First-principles data

* CaLaGaSn (space group Amm2): PET-MAD-S 1.6 (machine-learned potential) Hill shear modulus 29.16 GPa, aggregate Young's modulus Y (VRH) 73.53 GPa, Poisson's ratio (Voigt–Reuss–Hill average) 0.261, longitudinal wave speed cL in a polycrystal 4.162 km/s, polycrystalline shear wave velocity 2.367 km/s, Debye characteristic temperature from elastic data 254.1 K
* MgCdHg₂S₄ (space group Pmm2), on the lattice of MgCdHg2Se4: r²SCAN+D3(BJ) calculated band-gap energy 0.80 eV
* Mg₂ZnCdO₄ (space group P1), Cm order: SevenNet-0 (machine-learned potential) atomic volume 10.8 Å3/atom
* MgHg2SSe2 (space group P3m1): r²SCAN N(E) within ~0.2 eV of EF 0.343 states/eV per atom
* Lu₄FeZn₃ (space group P4/mmm): r²SCAN bulk modulus B0 81 GPa
* SrGaAlSe₄ (space group P4/nbm): MACE-MPA-0 (machine-learned potential) atomic volume 27.8 Å3/atom
* alpha-tetrafluoromethane, at 2 GPa: r²SCAN+D3(BJ)-ATM atomic volume 10.9 Å3/atom [measured: CF4 (C2/c) at ambient pressure: volume = 13.28 Å³/atom (diffraction)]
* La₂Ir₅PtCd (space group Cm): GGA-PBEsol atomic volume 19.0 Å3/atom
* RuCu3Al3 (space group R3m): GGA-PBEsol N(E) within ~0.2 eV of EF 0.508 states/eV per atom
* SrCu6F8 (space group R-3): HSEsol calculated lowest direct band-gap energy E_dir 1.882 eV
* ordered BeBr₁.₅I₀.₅ (space group Cm): rMGGAC calculated band-gap energy 6.14 eV
* Ti₂Ni₅ (space group R3̄m): GGA-PBEsol heat of formation 0.05 eV per atom
* TaNb₅W₄Co₂ (space group I4mm): r²SCAN calculated band-gap energy 0.00 eV
* CClN (space group P4/nmm): HSE06+D3 atomic volume 22.4 Å3/atom [measured: CClN (Pmmn): volume = 21.63 Å³/atom (diffraction)]
* Ni3Cu4 (space group R3m): EAM (force field) (remark: without LO-TO splitting) highest Γ-point phonon frequency 299 cm⁻¹
* Nb₃VO₁₀ (space group P1), +0.8% biaxial strain in the (001) plane: GGA-PBEsol calculated lowest direct band-gap energy E_dir 2.115 eV